Calculated properties

[PBEsol] AlFe2Zr2 in Immm, #71, uniaxial [100] strain of -3%: lowest zone-center optical phonon frequency (negative if imaginary) = 139.9 cm-1
[PBEsol] SrHfIrAl in F-43m: lowest zone-center optical phonon frequency (negative if imaginary) = 110.1 cm-1
[PBEsol] RuNiLaSi2 in I-4m2, #119: lowest zone-center optical phonon frequency (negative if imaginary) = 136.5 cm-1, 300 K lattice-scattering resistivity in the basal plane = 25.95 uOhm cm, 300 K lattice-scattering resistivity along c = 13.15 uOhm cm, e-ph coupling constant = 0.273, mean free path of electrons at 300 K = 8.363 nm
[PBEsol] PtPdTi6 in Pm-3, #200: lowest zone-center optical phonon frequency (negative if imaginary) = 125.5 cm-1
[PBEsol] AuSr2Sb in P4/mmm, #123: lowest zone-center optical phonon frequency (negative if imaginary) = 31.71 cm-1, 300 K lattice-scattering resistivity in the basal plane = 108.2 uOhm cm, 300 K lattice-scattering resistivity along c = 21.97 uOhm cm, e-ph coupling constant = 0.452, mean free path of electrons at 300 K = 6.460 nm
[HSE06] rhombohedral Sb in R-3m, +3% biaxial strain in the (10-10) plane, other dimensions held: lowest zone-center optical phonon frequency (negative if imaginary) = 125.3 cm-1
[r2SCAN] chalcopyrite MgSiP2 in I-42d, on the lattice of CdSiP2: lowest zone-center optical phonon frequency (negative if imaginary) = 133.7 cm-1
[r2SCAN] GaAl2As3 in I-4m2, -1.2% biaxial strain in the (110) plane: lowest zone-center optical phonon frequency (negative if imaginary) = 87.10 cm-1, average lattice thermal conductivity at 300 K = 46.16 W/mK, phonon thermal conductivity perpendicular to the c-axis at 300 K = 50.49 W/mK, average κL at 300 K (isotopically pure) = 46.79 W/mK
[PBEsol] half-Heusler LuNiSb in F-43m, at 4 GPa: lowest zone-center optical phonon frequency (negative if imaginary) = 171.2 cm-1, average lattice thermal conductivity at 300 K = 15.31 W/mK, average κL at 300 K (isotopically pure) = 15.54 W/mK [measured: LuNiSb (F-43m) at ambient pressure: thermal conductivity = 5.9 W/(m K) (polycrystal, 300 K, less the electrons' part, laser flash)]
[PET-OMat-S (machine-learned potential)] MgZrIrIn in F-43m, +1.5% biaxial strain in the (001) plane: lowest zone-center optical phonon frequency (negative if imaginary) = 122.1 cm-1
[r2SCAN] KAg2InCl6 in R-3: lowest zone-center optical phonon frequency (negative if imaginary) = 34.12 cm-1, mean electronic dielectric constant ε∞ = 2.842, n_avg (long-wavelength limit, mean over directions) = 1.686
[MACE-MPA-0+D3(BJ) (machine-learned potential)] CdAlSbSe in R3m, -3% biaxial strain in the (0001) plane: lowest zone-center optical phonon frequency (negative if imaginary) = 35.33 cm-1
[PET-OMat-S (machine-learned potential)] Ba2PCl in R-3m, #166: lowest zone-center optical phonon frequency (negative if imaginary) = 69.11 cm-1, average lattice thermal conductivity at 300 K = 1.332 W/mK, phonon thermal conductivity perpendicular to the c-axis at 300 K = 1.724 W/mK, phonon thermal conductivity along the c-axis at 300 K = 0.546 W/mK, average κL at 300 K (isotopically pure) = 1.336 W/mK
[r2SCAN] Zn3GeN in Pm-3m, #221: lowest zone-center optical phonon frequency (negative if imaginary) = -77.32 cm-1
[r2SCAN+D4] Ba2CN2Br2 in C2/m, #12, under biaxial strain of -1.5% in the (001) plane: lowest zone-center optical phonon frequency (negative if imaginary) = 60.61 cm-1, mean electronic dielectric constant ε∞ = 3.212, n_avg (long-wavelength limit, mean over directions) = 1.792
[SevenNet-0 (machine-learned potential)] ordered Ti0.5Hf0.5O2 in I41/a, #88, lattice fixed to that of TiGeO4: lowest zone-center optical phonon frequency (negative if imaginary) = 100.1 cm-1
[r2SCAN+D3(BJ)] MoBa3O6 in C2/m, #12, under biaxial strain of +1% in the (010) plane: lowest zone-center optical phonon frequency (negative if imaginary) = 77.18 cm-1, mean electronic dielectric constant ε∞ = 4.471, n_avg (long-wavelength limit, mean over directions) = 2.114
[LDA] AlSiCN in P3m1, #156, under biaxial strain of -1.2% in the (0001) plane: lowest zone-center optical phonon frequency (negative if imaginary) = 244.2 cm-1, mean electronic dielectric constant ε∞ = 5.694, n_avg (long-wavelength limit, mean over directions) = 2.386, birefringence (ne − no) = 0.018
[HSE06] α-quartz germanium oxide in P3121, #152, under biaxial strain of -1.5% in the (0001) plane: lowest zone-center optical phonon frequency (negative if imaginary) = 122.8 cm-1
[SOGGA] Al6PtBa in P4/mmm, #123: lowest zone-center optical phonon frequency (negative if imaginary) = 87.03 cm-1
[r2SCAN] Hg2PbZnSeTe3 in Pmm2, #25, lattice fixed to that of ZnCdHg2SeTe3: lowest zone-center optical phonon frequency (negative if imaginary) = -30.24 cm-1
[PET-MAD-S 1.6 (machine-learned potential)] Ga6P3As2Sb in P3m1, #156: lowest zone-center optical phonon frequency (negative if imaginary) = 39.25 cm-1, average lattice thermal conductivity at 300 K = 21.80 W/mK, phonon thermal conductivity perpendicular to the c-axis at 300 K = 25.56 W/mK, phonon thermal conductivity along the c-axis at 300 K = 14.27 W/mK, average κL at 300 K (isotopically pure) = 22.36 W/mK
[r2SCAN] molybdenum monoboride in I41/amd, #141, under biaxial strain of +1.6% in the (100) plane: lowest zone-center optical phonon frequency (negative if imaginary) = 153.1 cm-1
[r2SCAN] SnPtY in P63mc, #186: lowest zone-center optical phonon frequency (negative if imaginary) = 58.33 cm-1
[SevenNet-0 (machine-learned potential)] MnLaSi in P4/nmm, #129, lattice fixed to that of LaMnGe: lowest zone-center optical phonon frequency (negative if imaginary) = 52.10 cm-1
[PBEsol] Ni3BaO4 in Cmmm, #65: lowest zone-center optical phonon frequency (negative if imaginary) = -48.93 cm-1
[PBEsol] Hg4Se3Te in R3m, +1.2% biaxial strain in the (11-20) plane: lowest zone-center optical phonon frequency (negative if imaginary) = 18.19 cm-1
[PBEsol] CaV2O6 in C2/m, -4.5% biaxial strain in the (001) plane: lowest zone-center optical phonon frequency (negative if imaginary) = 110.7 cm-1, mean electronic dielectric constant ε∞ = 3.999, n_avg (long-wavelength limit, mean over directions) = 2.000
[r2SCAN] CsPbBiBr6 in P312, on the lattice of CsPbBiCl6: lowest zone-center optical phonon frequency (negative if imaginary) = -26.52 cm-1, mean electronic dielectric constant ε∞ = 3.644, n_avg (long-wavelength limit, mean over directions) = 1.909, birefringence (ne − no) = -0.129
[r2SCAN+D3(BJ)-ATM] ilmenite-type zinc metatitanate in R-3, #148, +2.4% equibiaxial strain in (0001), other strain components zero: lowest zone-center optical phonon frequency (negative if imaginary) = 121.3 cm-1, mean electronic dielectric constant ε∞ = 5.344, n_avg (long-wavelength limit, mean over directions) = 2.312, birefringence (ne − no) = -0.259
[MACE-MPA-0 (machine-learned potential)] thallous nitrate in R3m, #160 (remark: doubtful: it relaxed to a cell whose proportions differ from the given one's by over 8%): lowest zone-center optical phonon frequency (negative if imaginary) = 66.54 cm-1
[r2SCAN] Ga6AuLa in P4/mmm, #123: lowest zone-center optical phonon frequency (negative if imaginary) = 49.71 cm-1